TiGaSi (titanium gallium silicide) (Cmcm) ((001) plane strained biaxially by +2.4%) was studied in SevenNet-0 (machine-learned potential), where its strain energy equals 6.074 meV atom⁻¹ and its average of the two in-plane principal stresses (tension taken as positive) equals 2.633 GPa.

Within DFT-r2SCAN, GaAl2BP4 (Pm) is found to have a formation energy per atom of -0.48 eV/atom.

the La-Ta-Nb-Ir compound La2Ta3NbIr4 (C222) was studied in DFT-r2SCAN, where its volume per atom equals 21.3 Å³/atom.

Within r2SCAN+rVV10, the Mg-Ru-Cu-Sn compound MgRuCuSn (F-43m) is found to have a N(E) within ~0.2 eV of E_F of 0.473 states/eV per atom, an average band velocity magnitude at E_F of 6.334 10⁵ m/s, a direction-averaged ω_p of 5.991 eV and a direction-averaged resistivity scaling figure of merit (ρ_0λ) of 9.730 10⁻¹⁶ Ω m².

Within r2SCANh, NaRuF6 (sodium ruthenium fluoride) (R-3) ((0001) plane strained biaxially by -0.5%) is found to have a maximum site-projected spin moment of 2.248 μB.

Within DFT-r2SCAN, the Fe-Co-Sn compound Fe2CoSn3 (Cmmm) is found to have a formation energy per atom of 0.08 eV/atom.

Within HSEsol+SOC, RbCd4P2As (R-3m) is found to have a computed min. direct gap of 0.348 eV.

Within DFT-HSE06, Bi2InTeSe3Cl (Cm) is found to have a computed bandgap energy of 1.57 eV.

Within DFT-r2SCAN, Ca3Zn3BiSb2H3 (R3) is found to have a mean high-frequency relative permittivity of 11.13 and a n_avg (long-wavelength limit, mean over directions) of 3.336.

Within DFT-PBEsol, AgCuGa2Te2S2 (C2) is found to have a formation energy per atom of -0.36 eV/atom.

Tl2PbBr2I2 (C2/m) was studied in PET-MAD-S 1.6 (machine-learned potential), where its Debye temperature Θ_D from the average sound velocity equals 90.54 K.

Within DFT-PBEsol, the Mg-Ir-Ag compound Mg3Ir2Ag (P4/mmm) is found to have a N(E) within ~0.2 eV of E_F of 0.337 states/eV per atom, a Voigt–Reuss–Hill shear modulus of 57.41 GPa, a Hill Young's modulus E_H of 148.2 GPa, a C11 of 164.4 GPa, a C12 of 106.2 GPa and a C13 of 88.80 GPa.

Within DFT-r2SCAN, Ga3BP4 (P-4m2) (remark: without LO-TO splitting) is found to have a highest-frequency Γ mode without LO–TO splitting of 645 cm-1.

the Cu-Mg-Al compound Cu6MgAl (Fm-3m) was studied in DFT-PBEsol, where its bulk modulus B equals 134 GPa.

Within DFT-r2SCAN, Ca3Li2Zn2P4 (P-3m1) is found to have a harmonic mean of the directional hole effective masses of 0.302 m_0.

Within DFT-r2SCAN, the Mn-Cu-In compound MnCu4In (F-43m) is found to have a volume per atom of 13.8 Å³/atom.

Within DFT-HSE06, MgZnYSi2 (magnesium zinc yttrium silicide) (Pmmm) is found to have a volume per atom of 18.7 Å³/atom.

Within DFT-PBEsol, Ba2Mg2SeS3 (Pmm2) (under uniaxial strain of -1% in the [001] direction) is found to have a lowest ω_opt(Γ) (< 0 if imaginary) of 48.52 cm-1, a mean high-frequency relative permittivity of 5.394 and a n_avg (long-wavelength limit, mean over directions) of 2.322.

Within MACE-MPA-0 (machine-learned potential), BaZnGe (barium zinc germanide) (P6_3/mmc) ((0001) plane strained biaxially by +1.6%) is found to have a volume per atom of 29.0 Å³/atom. In the lab, unstrained BaZnGe (P63/mmc) shows a volume of 27.68 Å³/atom (diffraction).

Within PET-OMat-S (machine-learned potential), In2Ga2AlAs5 (I-4m2) (+0.8% biaxial strain in the (001) plane) is found to have a lowest ω_opt(Γ) (< 0 if imaginary) of 47.07 cm-1.

CaTlO6Br (P312) was studied in PBEsol+D3(BJ), where its electron effective mass equals 0.43 m_0.

Within DFT (LDA), KBSiS4 (I-4) is found to have a formation energy per atom of -0.78 eV/atom.

Within MACE-MPA-0 (machine-learned potential), KB3S5 (P1) (under uniaxial strain of -2.4% in the [010] direction) is found to have a lowest ω_opt(Γ) (< 0 if imaginary) of 69.78 cm-1.

Ir2AlSi (iridium aluminum silicide) (Fm-3m) was studied in r2SCAN+rVV10, where its volume per atom equals 13.2 Å³/atom.